First-principles data

We ran HSE06+D3 on a sheet of Ga2Te5 (Cmc21) (2 layers) and found that its calculated min. direct gap is 1.480 eV. As measured, Ga2Te5 (I4/m) has a smallest direct gap of 1.36 eV (film, optical absorption corrected for scattering).
When the (110) surface of PdAu8 (I4/mmm) (18.2 Å film) is calculated with SOGGA, the electronic DOS in a window of about ±0.2 eV centered on the Fermi energy is 0.330 states/eV per atom.